Simulation summary

compound  space group  system  experiment  theory  theoretical minimum direct band gap [eV]
Hf2ZrSSe5  P3m1  biaxial ε_∥ = +0.5%, (0001) plane  -  HSE06@PBE  1.949
ordered In0.5Al0.5N  P3m1  -  In0.5Al0.5N (alloy, wurtzite, P63mc): optical gap 2.56 eV (film, sputtered on sapphire, degenerate n-type 10^20-10^21 cm-3, Burstein-Moss shifted)  PBEsol  0.812
moschelite (HgI)  I4/mmm  at 2 GPa  -  GLLB-SC  2.192
InAl2BN4  Amm2  -  -  HSE06@PBE  1.271
zinc-blende InP  F-43m  -  band gap 1.29 eV (zinc-blende)  PBE0@PBE  2.138
TiSiO4  F-43m  -  -  GW (G0W0@PBE)  7.116
Sr2ZrSnO6  P4/mmm  at 6 GPa  -  PBE  3.590
MoSeTe  P-6m2  +1.5% shear strain between [11-20] and [0001]  -  HSE06@PBE  0.798
Al2InN3  P-3m1  -  -  LDA  2.930
AlBN2  R3m  at p = 5 GPa  -  HSE06@PBE  5.374
Mg3Cd5Se2Te6  R3m  -  -  PBE0  2.154
cubic strontium fluoride  -  biaxial ε_∥ = +1.6%, (110) plane  -  HSE06@PBE  9.040
zirconium triselenide (ZrSe3)  P2_1/m  +1.5% strain along the [100] axis, no transverse cell relaxation  -  r²SCAN+D3(BJ)  0.958
Li4PbSe2I2  P4/mmm  +1.2% strain applied along the [100] axis  -  HSE06@PBE  1.411
Al2Si2O7  Fd-3m  at 6 GPa  -  r²SCAN  5.378
lutetium trifluoride (LuF3)  P-3m1  -  -  PBE0@PBE  11.05
cubic Ba2BiTaO6  -  -  Ba2BiTaO6 (R-3): band gap 3.2 eV (film, 40 nm, optical absorption)  HSE06@PBE  3.765
Cd3S2Se  P3m1  -1% biaxial strain in the (10-10) plane  -  PBE+D3(BJ)  1.012
Ge3HfO8  C2/m  -  -  HSE06@PBE  3.844
Na2Bi2S3Se  Imm2  -3.6% strain applied along the [010] axis  -  SCAN  0.610
ordered Mg0.5Hg0.5Cl2  P-4m2  at p = 2 GPa  -  GW (G0W0@PBE)  3.984
rutile (titania)  -  at p = 12 GPa  TiO2 (rutile, P42/mnm) at ambient pressure: smallest direct gap 3.2 eV  TASK  2.610
Sn2PtS4Se2  -  2D form, both in-plane lattice constants changed by -1.6%  -  PBEsol  1.613
Hf3GeSi2N8  Pm  -  -  RPBE  2.133
In2GaP3  I-4m2  -  -  HSE06+D3(BJ)  1.738
Ga6P5As  P-4m2  -1% strain applied along the [100] axis  -  HSE06@PBE  2.110
ordered Ge0.25Si0.75O2  C2  +1.6% strain applied along the [010] axis  -  TPSS  5.171
tetragonal barium acetylide  -  -  -  B3PW91  3.748
trigonal K3NaCr2O8  -  +3% strain applied along the [0001] axis  -  HSE06  4.399
InGaAlSb3  Imm2  -  -  r²SCAN  0.629
α-Ga4GeO8  C2/m  -  -  PBE+D3(BJ)  2.204
ferroelectric lithium tantalate  -  biaxial ε_∥ = +2.4%, (11-20) plane  unstrained LiTaO3 (R3c): smallest direct gap 4.9 eV (298 K)  r²SCAN  4.043